First-principles data

Within TASK, BeMgSe₂ (P4̄m2) is found to have an effective mass of electrons of 0.42 mₑ.

Within HSE06, Pd2InF8 (C2/m) (-0.5% uniaxial strain along [010]) is found to have a mean atomic volume of 14.2 Å³ per atom.

AlB₂GaN₄ (R3m) (+1% (0001) biaxial strain) was studied in r2SCAN, where its strain along the (0001) plane normal equals -0.298 %.

Within AM05, ordered Ta₀.₅Nb₀.₅Pt (C2/m) is found to have an average DOS within approximately ±0.4 eV of the Fermi level of 0.789 states/eV per atom.

Within PET-MAD-S 1.6 (machine-learned potential), KCaP (P4/nmm) is found to have a compression modulus of 26 GPa.

Within HISS+SOC, Y3AsTe2 (P-3m1) (remark: without LO-TO splitting) is found to have a highest Γ-point phonon frequency of 215 cm^-1.

ordered CdS₀.₈Te₀.₂ (R3m) was studied in HSE06, where its effective mass of electrons equals 0.14 mₑ.

Al₂Ga₂S₅Se (C2) was studied in r2SCAN, where its mean atomic volume equals 18.3 Å³ per atom.

Within PBEsol, AlCuRu (I4mm) is found to have a free-carrier plasma energy in the c direction of 4.245 eV, a product of resistivity and electron mean free path, averaged over directions of 7.600 10⁻¹⁶ Ω m², a basal-plane resistivity scaling figure of merit (ρ_0λ) of 6.363 10⁻¹⁶ Ω m², a (ρλ)_c of 12.44 10⁻¹⁶ Ω m², a Poisson's ratio ν_H in the Hill approximation of 0.341 and a longitudinal sound velocity v_l (polycrystalline) of 5.809 km/s.

CuIrZn₄ (I4/mmm) was studied in rev-vdW-DF2, where its mean atomic volume equals 16.6 Å³ per atom.

Within r2SCAN, Li₃SSe₃Ta (R3m) is found to have a lowest zone-center optical phonon frequency (negative if imaginary) of 56.27 cm^-1, a lattice thermal conductivity at 300 K, averaged over x, y and z of 1.976 W m-1 K-1, a basal-plane (⊥ c) lattice thermal conductivity at T = 300 K of 1.806 W m-1 K-1, a c-axis component of the lattice thermal conductivity tensor at 300 K of 2.315 W m-1 K-1 and an average lattice thermal conductivity of the isotopically pure crystal at 300 K of 1.988 W m-1 K-1.

Within r2SCAN, ordered Ge₀.₇Si₀.₃ (R3m) (+2.4% (112̄0) biaxial strain) is found to have a c-axis length of 49.60 angstrom, a theoretical density of 4.321 g/cm3, a mean nearest-neighbour (NN) spacing of 2.432 angstrom, a shortest center-to-vertex distance in the Ge coordination polyhedron of 2.432 angstrom, a largest Ge–ligand distance in the first coordination shell of 2.508 angstrom and a strain along the (112̄0) plane normal of -0.866 %.

Within PET-MAD-S 1.6 (machine-learned potential), LiCu3 (Pmm2) is found to have a compression modulus of 98 GPa.

GaAlAs2 (P3m1) was studied in GW (G0W0 from PBE), where its computed minimum direct energy gap equals 1.529 eV.

Within r2SCAN, zinc-blende InN (remark: without LO-TO splitting) is found to have a highest Γ-point phonon frequency of 458 cm^-1. Experimentally, InN (F-43m) has a highest zone-centre phonon of 457 cm⁻¹ (film, Raman scattering).

Within PET-OMat-S (machine-learned potential), NbPd2 (Immm) (-2% biaxial strain in the (100) plane) is found to have an elastic strain energy of 11.24 meV/atom and a ⟨σ_∥⟩ (tension positive) of -5.592 GPa.

MoNbTaW (F4̄3m) was studied in mBEEF, where its average DOS within approximately ±0.2 eV of the Fermi level equals 0.554 states/eV per atom and its average Fermi velocity equals 8.421 10⁵ m/s.

WMoSi4 (P4/mmm) was studied in PBEsol, where its mean atomic volume equals 13.3 Å³ per atom.

Within PBEsol, YCuTeS (Cm) is found to have a formation energy from the elements of -1.13 eV/atom.

Within PET-MAD-S 1.6 (machine-learned potential), BMg₃N₃ (P4/mmm) is found to have a lowest zone-center optical phonon frequency (negative if imaginary) of 157.4 cm^-1, a lattice thermal conductivity at 300 K, averaged over x, y and z of 17.86 W m-1 K-1, a basal-plane (⊥ c) lattice thermal conductivity at T = 300 K of 20.50 W m-1 K-1, a c-axis component of the lattice thermal conductivity tensor at 300 K of 12.57 W m-1 K-1 and an average lattice thermal conductivity of the isotopically pure crystal at 300 K of 18.60 W m-1 K-1.

Within PBEsol, ordered Hf₁.₂₅Zr₀.₇₅S (Cm) is found to have an average DOS within approximately ±0.4 eV of the Fermi level of 0.418 states/eV per atom, a G_VRH of 54.05 GPa, a Young's modulus (Voigt–Reuss–Hill average) of 143.5 GPa, a maximum zone-centre vibrational frequency of the computational cell of 383.4 cm^-1, a Zr₂S–Hf₂S mixing energy (P3̄m1 endmembers as reference) of 1.076 meV/atom and a Poisson's ratio ν_H in the Hill approximation of 0.328.

Cd₃SeSnTe₃ (R3m) (lattice parameters set to Cd₃ZnSeTe₃ values) was studied in HSE06, where its lowest zone-center optical phonon frequency (negative if imaginary) equals -30.72 cm^-1.

Within PBEsol, N₂TiZn (I4̄2d) is found to have a C13 of 149.3 GPa, a C33 of 228.5 GPa, a C44 of 80.41 GPa, a Poisson's ratio ν_H in the Hill approximation of 0.347, a longitudinal sound velocity v_l (polycrystalline) of 7.071 km/s and a polycrystalline shear wave velocity of 3.418 km/s.

Within r2SCAN, Si₁₃Sn (R3m) is found to have a lowest zone-center optical phonon frequency (negative if imaginary) of 51.36 cm^-1, a lattice thermal conductivity at 300 K, averaged over x, y and z of 55.77 W m-1 K-1, a basal-plane (⊥ c) lattice thermal conductivity at T = 300 K of 71.27 W m-1 K-1 and an average lattice thermal conductivity of the isotopically pure crystal at 300 K of 60.72 W m-1 K-1.